Simulation summary

At the DFT (PBEsol) level, N substituting for Se in Sn4SeTe3 [P2/c] (1 in 4) (remark: doubtful) shows a substitution energy of 2.41 eV.

According to WC, a (101̄0) slab of InSbTe₂ [R3̄m] (thickness t = 7.7 Å) has an ionization potential of 4.39 eV.

At the r2SCAN meta-GGA level, a (101̄0) slab of Pb₂Sn₂S₃Se [R3̄m] (thickness t = 4.8 Å) shows a surface energy of 0.21 J/m².

At the SevenNet-l3i5 (machine-learned potential) level, Be₂AlGaSi₂N₆ [P1] shows a transverse speed of sound in a polycrystal of 5.999 km/s and an elastic Debye temperature of 939.2 K.

According to BEEF-vdW, a (010) slab of Ba₂SrIn₂As₄ [C2/m] (thickness t = 8.7 Å) (remark: doubtful: it includes the strain energy of another functional's geometry) has a surface energy of 0.63 J/m².

According to HISS, a (010) slab of HfTi₂VO₈ [Immm] (thickness t = 9.8 Å) (remark: doubtful: the run may have ended in a false, metastable or unconverged electronic or spin state) has a work function of 6.37 eV.

According to TASK, the (10-10) surface of NbAu2 [P6/mmm] (4.0 Å film) has a work function of 4.95 eV.

At the DFT (PBEsol) level, P substituting for O (1-fold site) in Bi2TiO5 [Cmc21] (1 in 20) shows a substitution energy of 5.54 eV.

At the DFT (PBEsol) level, MgHfAs2 [R-3m] (remark: without LO-TO splitting) shows a highest zone-center phonon frequency of 228 cm⁻¹.

At the DFT (PBEsol) level, a (0001) slab of CuSe₂ (copper diselenide) [P6₃/mmc] (thickness t = 9.7 Å) shows a density of states within about 0.2 eV of the Fermi level of 0.903 states/eV per atom.

According to PBEsol+D3(BJ), a (101̄0) slab of Ca₃STe₂ [P6₃/mmc] (thickness t = 11.0 Å) (remark: doubtful: the cells may differ in a second way, such as a distortion that only some of them made, so their differences needn't come from the stated change) has an electron affinity of 3.61 eV.

According to DFT (PBEsol), a neutral P vacancy in BaIr2BP [I4mm] (25-atom cell) has a density of states within about 0.4 eV of the Fermi level of 0.390 states/eV per atom.

At the r2SCAN+D3(BJ) level, Ta2WTe4S2 [Cm] shows a volume of 24.2 Å³ per atom.

According to N12, a (101̄0) slab of Sc₃Ru₂IrAl₃ [P6̄2m] (thickness t = 11.7 Å) has a work function of 3.11 eV.

According to r2SCAN+D3(BJ), Sb₂Te₂Se [Cm] has a shear modulus (Hill average) of 19.15 GPa, a Young's modulus (Hill average) of 47.42 GPa, an energy of mixing from Sb2Te3 and Sb2Se3 in the R-3m structure of 9.657 meV/atom and a Poisson's ratio (Hill average) of 0.238.

According to r2SCAN meta-GGA, Bi_Ti in MgTi₂O₅ (magnesium dititanate) [C2/c] (1 of 12 replaced) has a substitution energy of 8.06 eV.

At the r2SCAN meta-GGA level, Zn₅HgTe₆ [P31m] shows a formation energy of -0.50 eV per atom.

According to r2SCAN meta-GGA, Se_As (site 4 of 4) in GaAl₄PAs₄ [Cm] (1 of 16 replaced) has a lattice constant a of 20.68 Å, a lattice constant b of 3.995 Å, a lattice constant c of 5.616 Å, a mean distance from the doped site to its 4 nearest neighbours of 2.542 Å and a change in volume per atom of -0.148 %.

At the r2SCAN meta-GGA level, PrNi₂Ge₂ [I4/mmm] shows a density of states within about 0.4 eV of the Fermi level of 1.494 states/eV per atom, a spin polarisation near the Fermi level of 43.56 % and a largest spin moment on one atom of 2.119 μB.

According to r2SCAN+rVV10, a (112̄0) slab of La₂Pt₃NiIn₂ [P3m1] (thickness t = 11.4 Å) (remark: doubtful: it includes the strain energy of another functional's geometry) has a surface energy of 1.32 J/m².

According to r2SCAN+D3(BJ)-ATM, a (112̄0) slab of trigonal lithium hexafluorozirconate (thickness t = 5.0 Å) has a surface energy of 0.60 J/m².

According to r2SCAN meta-GGA, a (100) slab of Fe₂ZnAl [I4̄m2] (thickness t = 3.6 Å) has a net magnetic moment of 1.21 μB per atom.

According to PET-MAD-S 1.6 (machine-learned potential), a (010) slab of RaN₂ [C2/c] (thickness t = 4.5 Å) has a surface energy of 0.64 J/m².

According to r2SCAN meta-GGA, neutral V_Cu (next to 3 Al and 9 Cu) in NiCu₂Al [Cm] (36-atom supercell, referenced to the pure elements) has a formation energy of 1.22 eV.

At the PET-OMAD-S (machine-learned potential) level, neutral V_Se in Pd₃Se₂ [R32] (Pd-rich limit, 45-atom supercell) shows a formation energy of 1.87 eV.

At the HSEsol+SOC level, a (112̄0) slab of BaSiF₆ (barium hexafluorosilicate) [R3̄m] (thickness t = 14.4 Å) shows a calculated smallest direct gap of 9.301 eV.

According to r2SCAN meta-GGA, SrZnBiH [P3m1] has a hole mass (harmonic mean over directions) of 0.098 m_e.

According to optB88-vdW, a (110) slab of La₅CS₄ [I4/m] (thickness t = 6.4 Å) (remark: doubtful: it includes the strain energy of another functional's geometry) has a surface energy of 0.99 J/m².

When bulk PtNiSi (P-62m) is measured, the band gap is 0 eV (metallic, no gap). According to PBEsol+DMFT, a (001) slab of PtNiSi [P4/nmm] (thickness t = 12.0 Å) has a calculated band gap of 0.00 eV.

According to HSE06 hybrid DFT, neutral V_Pd in YPd₃Se₄ [Pm3̄n] (32-atom supercell, referenced to the pure elements) (remark: doubtful: it includes the strain energy of another functional's geometry) has a formation energy of 0.62 eV.

According to HSE06 hybrid DFT, the (11-20) surface of δ-Pd2Al3 [P-3m1] (8.4 Å film) (remark: doubtful: it includes the strain energy of another functional's geometry) has a surface energy of 1.50 J/m².

According to MACE-MPA-0+D3(BJ) (machine-learned potential), InSe₂ [C2/m] has a shear modulus (Hill average) of 10.86 GPa, a Young's modulus (Hill average) of 29.25 GPa and a Poisson's ratio (Hill average) of 0.346.